Q: What does HSE06 give for FrRb2Ag3As2 (R-3m) (on the lattice of FrRb2Ag3P2)?
A: The theoretical band gap is 1.83 eV.

Q: What does HSE03 give for AlAs (P42/mnm)?
A: The theoretical band gap is 1.89 eV.
As measured, AlAs (zinc blende, F-43m) has a band gap of 2.2 eV (300 K).

Task: estimate the PBE0 result for GaIn4As3P2 (R3m) (at 3 GPa).
Answer: theoretical band gap 1.33 eV

Task: estimate the evGW0@r²SCAN result for Ga5N4P (Imm2).
Answer: theoretical band gap 1.11 eV

Q: What does HISS+SOC give for In3SbTe2 (Immm) (at p = 0.5 GPa)?
A: The theoretical band gap is 0.00 eV.

Task: estimate the HSE06 result for CsCl-type RhIn ((110) biaxial strain, ε = +1.6%).
Answer: theoretical band gap 0.00 eV

Q: What does HSE06 give for Sc3GaN (Pm-3m)?
A: The theoretical band gap is 0.00 eV.

Q: What does HSE06 give for In3AlAs2Bi2 (P3m1)?
A: The theoretical band gap is 0.00 eV.

Task: estimate the LAK result for FrK2F3 (P-3m1) (+2.4% strain along [0001], no Poisson relaxation).
Answer: theoretical band gap 5.78 eV

Task: estimate the r2SCAN result for Zn3CdS4 (Pm-3m).
Answer: theoretical band gap 0.00 eV
Measurements on Cd0.25Zn0.75S (alloy, P63mc) find a band gap of 3.2 eV (film, optical absorption).

Q: What does HSE06 give for CsAgMgTe2 (I-4m2)?
A: The theoretical band gap is 2.48 eV.

Q: What does PBE0 give for CaFeOS (P21)?
A: The theoretical band gap is 3.80 eV.
In the lab, CaFeOS (polar hexagonal layered, CaZnOS type, P63mc) shows a band gap of 1.43 eV (powder, diffuse reflectance UV-visible spectroscopy).

Task: estimate the RS-DDH result for Na2ThP2 (P-3m1) (+4.5% strain along [0001], no Poisson relaxation).
Answer: theoretical band gap 2.02 eV

Task: estimate the HSEsol result for Na2GeN2 (I4/mmm) ((100) biaxial strain, ε = +0.75%).
Answer: theoretical band gap 1.39 eV

Q: What does PBE0 give for SrBiBS4 (C2/m)?
A: The theoretical band gap is 3.20 eV.

Q: What does HSE06 give for CsAlS2 (Ama2)?
A: The theoretical band gap is 4.20 eV.

Task: estimate the HSEsol result for ScSnSbTe4 (R3m) (under uniaxial strain of -1% in the [0001] direction).
Answer: theoretical band gap 0.58 eV

Task: estimate the DD-r²SCANH result for ordered Mg0.4Cd0.6Te (R3m) ((10-10) biaxial strain, ε = -3%).
Answer: theoretical band gap 2.29 eV
In the lab, Mg0.4Cd0.6Te (alloy, F-43m) shows a band gap of 2.35 eV (film, 5 K).

Q: What does B1WC give for SnPbCl4 (P-1)?
A: The theoretical band gap is 3.85 eV.

Q: What does DD-r²SCANH give for BaAu2SiTe3Se (P1)?
A: The theoretical band gap is 1.68 eV.

Q: What does PBEsol give for LiO (P-62m)?
A: The theoretical band gap is 2.00 eV.
In experiments on LiO (P63/mmc), the optical gap is 3.0 eV (powder, 295 K, UV/Vis diffuse reflectance).

Q: What does r2SCAN give for diamond (C)?
A: The theoretical band gap is 4.33 eV.
In the lab, C (Fd-3m) shows a band gap of 5.47 eV (diamond, undoped).

Q: What does HSE06+D3 give for OF2 (I41/amd) (at p = 2 GPa) (remark: doubtful: two programs disagree under rVV10)?
A: The theoretical band gap is 6.00 eV.

Task: estimate the GW (G0W0 from r²SCAN) result for α-V2O5 (Pmmn) (+3% uniaxial strain along [010]).
Answer: theoretical band gap 3.47 eV
Measurements on unstrained V2O5 (Pmmn) find a band gap of 2.34 eV.

Q: What does r2SCAN give for MgGa2Se2Te2 (P1)?
A: The theoretical band gap is 2.07 eV.

Q: What does r2SCAN give for wurtzite LiF (P63mc)?
A: The theoretical band gap is 8.69 eV.
As measured, LiF (rock salt, Fm-3m) has a band gap of 13.7 eV (mostly low-temperature values).

Task: estimate the vdW-DF-cx+SOC result for Nb2Fe (P-3m1) (at the lattice parameters of Nb2Ru).
Answer: theoretical band gap 0.00 eV

Task: estimate the LDA result for cubic TiAl3 (under uniaxial strain of +1% in the [110] direction).
Answer: theoretical band gap 0.00 eV
In experiments on unstrained TiAl3 (phase not stated), the band gap is 0 eV (metallic, no gap).

Q: What does r²SCAN+D3(BJ) give for ZrPtSe2Te2 (P3m1) (under uniaxial strain of +1.5% in the [11-20] direction)?
A: The theoretical band gap is 0.00 eV.

Task: estimate the HSE06 result for Sr2ScO3Cl (P4/nmm) (under uniaxial strain of +1.5% in the [110] direction).
Answer: theoretical band gap 5.48 eV

Task: estimate the r²SCAN+SOC result for SnGe2 (P-3m1) ((0001) biaxial strain, ε = +0.5%).
Answer: theoretical band gap 0.00 eV

Q: What does r2SCAN give for TlHBr (Immm)?
A: The theoretical band gap is 3.26 eV.